First-principles data

Sr2ZrTiO6 [P4/mmm], P = 1.5 GPa / WC / calculated energy gap: 2.26 eV
4H diamond (carbon), +0.8% axial strain in the [0001] direction / PBEsol / lowest zone-center optical phonon frequency (negative if imaginary): 387.5 cm-1 / one-third of the trace of the high-frequency dielectric tensor: 5.880 / long-wavelength refractive index n_∞ averaged over polarisation directions: 2.425 [experiment: unstrained C (diamond, Fd-3m): electronic permittivity = 5.5; unstrained C (phase not stated): refractive index = 2.419]
HfZr2SnO8 [Amm2], shear strain of +6.75% between the [001] and [100] directions / PBEsol / calculated energy gap: 2.99 eV
TiMo [Cmmm] / PBEsol / lattice parameter a: 3.132 Å / unit cell dimension b: 4.627 Å / lattice parameter c: 4.249 Å / ρ: 7.756 g/cm³ / average nearest-neighbor distance: 2.639 Å / smallest first-neighbour distance of molybdenum: 2.639 Å
GeSe (germanium selenide), 2D sheet, biaxially strained in plane by -1.5% / PBE / ionization potential: 4.33 eV
RhAl (rhodium aluminide) [Pm-3m], cell parameters taken from CoAl / MACE-MPA-0 (machine-learned potential) / isotropic shear modulus μ (Hill approximation): 187.5 GPa / Young's modulus (Voigt–Reuss–Hill average): 482.4 GPa / single-crystal elastic constant C11: 616.0 GPa / single-crystal elastic constant C12: 256.7 GPa / single-crystal elastic constant C44: 193.0 GPa / ν (Hill average): 0.286
Mg3MnZn2O6 [P3m1] / MACE-MPA-0 (machine-learned potential) (remark: not the ground state; without LO-TO splitting) / ω_max(Γ): 548 cm-1
PbCl2-type thorium dioxide / SevenNet-l3i5 (machine-learned potential) / formation energy: -3.74 eV atom⁻¹ [experiment: ThO2 (Fm-3m): formation enthalpy = -1227.5 kJ/mol]
PbSnCl4 [R-3m], -1.2% (11-20) biaxial strain / PBE / V/N: 28.5 Å3/atom
alpha-chromia, -2% (10-10) biaxial strain / r2SCAN / conduction-band effective mass: 2.43 mₑ
LaNbO4 (lanthanum niobate) [P21/c] / HSE06@PBE / calculated E_g^dir: 4.029 eV [experiment: LaNbO4 (monoclinic fergusonite, C2/c): band gap = 4.35 eV (powder, UV-vis diffuse reflectance)]
Hf2Cd [I4/mmm] / r2SCAN (remark: without LO-TO splitting) / ω_max(Γ): 150 cm-1
AgCrSeTe [R3m] / MS2 / orientationally averaged effective hole mass (harmonic average): 0.252 mₑ / highest spin moment of any atom: 2.736 μB
La4AgHgCu2Sb8 [I-42m] / PET-MAD-S 1.6 (machine-learned potential) / V/N: 26.1 Å3/atom
Bh CoPt [P-6m2], on the lattice of CoAg / PBEsol / D(E) averaged from about 0.2 eV below to about 0.2 eV above E_F: 1.050 states/eV per atom / Fermi velocity averaged over the Fermi surface: 3.759 10⁵ m/s / spin polarisation of the electronic states near the Fermi level: -64.36 % / highest spin moment of any atom: 1.986 μB [experiment: unstrained CoPt (CuAuI type, P4/mmm): ordered moment = 1.6 μB (for Co, atomically ordered)]
IrRuCl6, sheet, +2% uniaxial strain along a shortest lattice vector, other dimensions held / PBE / D(E) averaged from about 0.2 eV below to about 0.2 eV above E_F: 0.892 states/eV per atom / spin polarisation of the electronic states near the Fermi level: -95.19 % / highest spin moment of any atom: 0.688 μB / strain energy: 1.067 meV/atom / uniaxial stress as force per unit width (positive for tension): 0.623 N/m
GeBiSbS4, 2D sheet / PBEsol / formation energy: -0.27 eV atom⁻¹
Mg2Sc2AlGaO8 [Pm] / revPBE / calculated energy gap: 4.01 eV
In3Al3N4P2 [Cm] / PBEsol / formation energy: -0.44 eV atom⁻¹
Ga3N2Sb [P3m1] / LDA / D(E) averaged from about 0.4 eV below to about 0.4 eV above E_F: 0.222 states/eV per atom
MnFe2Pd3 [Pmmm] / MACE-MPA-0 (machine-learned potential) (remark: without LO-TO splitting) / ω_max(Γ): 207 cm-1
ScIn7N8 [C2/m], -3% axial strain in the [001] direction / GFN1-xTB (tight binding) / strain energy: 7.710 meV/atom / uniaxial tensile stress (negative in compression): -7.520 GPa
TaSnTe4, sheet / r2SCAN (remark: doubtful) / D(E) averaged from about 0.2 eV below to about 0.2 eV above E_F: 0.336 states/eV per atom
wurtzite ZnSe [P63mc] / PBEsol (remark: without LO-TO splitting) / ω_max(Γ): 213 cm-1 [experiment: ZnSe (zinc blende, F-43m): highest zone-centre phonon = 205 cm⁻¹ (powder, 300 K, Raman scattering)]
KSn2Br5 [I4/mcm] / r2SCAN / V/N: 32.4 Å3/atom
TiN [Fm-3m], on the lattice of ZrN / PBE / incompressibility: 83 GPa [experiment: unstrained TiN (rock-salt, Fm-3m): bulk modulus = 318 GPa]
InGa2AlP4 [Pm] / PBE / formation energy: -0.41 eV atom⁻¹
rutile tin dioxide [P42/mnm], P = 4 GPa / PBEsol / conduction-band effective mass: 0.19 mₑ [experiment: SnO2 (P42/mnm) at ambient pressure: electron mass = 0.3 m_e (density-of-states)]
TaNb4N5 [R-3m], P = 8 GPa / r2SCAN+rVV10 / D(E) averaged from about 0.2 eV below to about 0.2 eV above E_F: 0.456 states/eV per atom
TiGe2 (titanium digermanide) [Immm] / PET-OMAD-S (machine-learned potential) / V/N: 15.6 Å3/atom [experiment: TiGe2 (Fddd): volume = 15.97 Å³/atom (diffraction)]
MnPtBi [P42/mmc] / MACE-MPA-0 (machine-learned potential) / incompressibility: 86 GPa
Ge2SSe [P4/mmm] / PET-OMAD-S (machine-learned potential) / single-crystal elastic constant C44: 18.66 GPa / ν (Hill average): 0.272 / polycrystalline longitudinal sound velocity: 4.613 km s⁻¹ / polycrystalline shear wave velocity: 2.580 km s⁻¹ / Θ_D (elastic): 313.6 K